Computed values

TiAu3 intermetallic (space group #139) by DFT (PBEsol) => bulk modulus 176 GPa
Cs2CdGeTe4 (space group #29), (101) facet by r²SCAN+rVV10 => surface energy per unit area 0.3 J/m2
Ca2YCu2Si2Se (space group R-3m) by r2SCAN meta-GGA => calculated density 4.27 g/cm^3, signed distance to the hull of all other phases (positive above) 10 meV/atom, crystal binding energy relative to isolated atoms 4.52 eV/atom, density of states at the Fermi level 0.18 per eV per atom
NiPtS2Br2 (space group #164) by r²SCAN+rVV10 (remark: without scattering by spins) => lattice thermal conductivity along the a axis at room temperature from the Boltzmann transport equation with r2SCAN 44.03 W/m-K, phonon thermal conductivity along b at room temperature from r²SCAN Boltzmann transport calculations 44.03 W/m-K, phonon thermal conductivity along the c axis at room temperature from r2SCAN Boltzmann transport calculations 0.49 W/m-K, directionally averaged lattice thermal conductivity κl at room temperature for a monoisotopic composition (Peierls–Boltzmann equation, r2SCAN) 30.31 W/m-K, κ_lat along the highest-conductivity axis (T = 300 K, r2SCAN+rVV10) 44.0 W/m-K
CuBO2 (space group I-42d), temperature: 300 by Boltzmann equation in r²SCAN+U => directionally averaged κL at room temperature (BTE, r2SCAN+U) 10.20 W/m-K, smallest principal value of the r2SCAN+U lattice thermal conductivity tensor at room temperature 9.90 W/m-K, lattice thermal conductivity anisotropy κ_max/κ_min at room temperature (r2SCAN+U, BTE) 1.09, r2SCAN+U BTE mode-averaged phonon linewidth normalized by frequency at room temperature 2.66 %, off-diagonal share of the phonon thermal conductivity at room temperature in an r2SCAN+U BTE calculation 5.09 %
potassium zinc molybdenum oxide K2ZnMo2O8 (space group #81), (001) facet by r²SCAN+rVV10 => valence band maximum below the vacuum level 7.6 eV
K2SnSi3As6 (space group C2/c) by HSE06 hybrid DFT => calculated minimum direct band gap 1.36 eV
diboron trioxide (space group #8) by HSE06 hybrid DFT => ΔEf -2.5 eV/atom [measured: B2O3 (phase not stated): formation enthalpy = -1272.8 kJ/mol (298 K)]
MgGa2SiN4 (space group #121) by HSE06 hybrid DFT => ΔEf -0.9 eV/atom
La2Ni2I (space group C2) by r2SCAN meta-GGA => ΔEf -0.8 eV/atom
Mg2CuGa4 intermetallic (space group #123) by r2SCAN meta-GGA => volume 17 Å3/atom
FeNb2O6 (space group P42/mnm) by a learned potential, harmonic, on a structure that the potential relaxed and DFT didn't => minimum optical mode frequency at Γ from a machine-learning force field (MLFF, imaginary modes negative) -114 cm^-1, MLIP highest zone-center phonon frequency without the non-analytical correction 873 cm^-1, MLIP-predicted frequency of the softest cell-doubling mode (negative for an unstable mode) -117 cm^-1, largest imaginary phonon frequency from a machine-learning potential (given as negative, 0 if none) -117 cm^-1, highest phonon wavenumber calculated with a machine-learning force field 874 cm^-1
Pt2Sn3Sb (space group Pn-3m) by r2SCAN meta-GGA => volume 23 Å3/atom
D03 TaW3 by r2SCAN meta-GGA => transport spin polarization (negative if minority spins dominate) 0.00 %, smallest principal value of the plasma frequency tensor 6.94 eV, ωp (maximum over directions) 6.94 eV, resistivity–MFP product 9.8 10⁻¹⁶ Ω m², product of bulk resistivity and mean free path along the most favourable axis 9.8 10⁻¹⁶ Ω m², ρ0λ along the worst transport axis 9.8 10⁻¹⁶ Ω m²
iridium aluminum germanide IrAlGe (space group #99) by r2SCAN meta-GGA => magnetic moment per atom 0.0 μB/atom
L10 ZrHg (space group #123), spin-orbit: if heavy by Eliashberg theory (on r²SCAN's linear response, with PBEsol's spin-orbit correction) => r2SCAN superconducting coherence length in the clean limit, including any spin-orbit correction 808 nm, λ⟨ω²⟩ (r2SCAN, with any SOC correction) 88 meV²
RhSnSbO6 (space group Pc), (001) surface by r2SCAN meta-GGA (remark: may be polar) => surface energy per unit area 1.6 J/m2
AgZn2Al intermetallic (space group #166) by r2SCAN meta-GGA => shear elastic modulus 38 GPa, Young's modulus E 101 GPa
zinc-blende gallium monoarsenide by HSE06+D3 => ΔEf -0.4 eV/atom [measured: formation enthalpy = -71 kJ/mol (298 K)]
CaZnSbBr (space group #164), temperature: 900, bands: hse06, carriers: electrons, doping: 19 by strained cells' levels (r²SCAN, without spin-orbit coupling) => deformation potential constant E1 for electrons 6.7 eV
Ta2CN (space group #123) by r2SCAN meta-GGA => magnetic moment per atom 0.0 μB/atom
Fe4CoPd intermetallic (space group #156) by r2SCAN meta-GGA => magnetic moment per atom 2.3 μB/atom
Rb3C6F2 (space group #164) by r2SCAN meta-GGA => calculated density 3.29 g/cm^3, signed distance to the hull of all other phases (positive above) 22 meV/atom, crystal binding energy relative to isolated atoms 5.57 eV/atom, density of states at the Fermi level 0.20 per eV per atom
LiTaNb2HO3 (space group #123) by r2SCAN meta-GGA => ΔEf -1.7 eV/atom
lithium calcium tin sulfide Li2CaSnS4 (space group #121) by r²SCAN+rVV10 => volume 21 Å3/atom
Zn2AlPN4 (space group #82) by r2SCAN meta-GGA => volume 10 Å3/atom
CaLaSiI3 (space group #164) by r2SCAN meta-GGA => bulk modulus 13 GPa
YbHg2 (space group P6/mmm) by DFT (PBEsol) => volume 23 Å3/atom [measured: YbHg2 (P-3m1): volume = 24.45 Å³/atom (diffraction)]
Gd2Fe3Ni7 intermetallic (space group #160) by r2SCAN meta-GGA => calculated density 9.03 g/cm^3, signed distance to the hull of all other phases (positive above) 125 meV/atom, crystal binding energy relative to isolated atoms 4.67 eV/atom, density of states at the Fermi level 0.70 per eV per atom
aluminum orthoarsenate (space group #65), temperature: 300 by r2SCAN meta-GGA => phonon thermal conductivity along the c axis at room temperature from r2SCAN Boltzmann transport calculations 69.25 W/m-K
SiSe4 (space group P-4) by HSE06 hybrid DFT => calculated minimum direct band gap 1.80 eV
mercury(I) tungstate (space group #15) by HSE06 hybrid DFT => volume 17 Å3/atom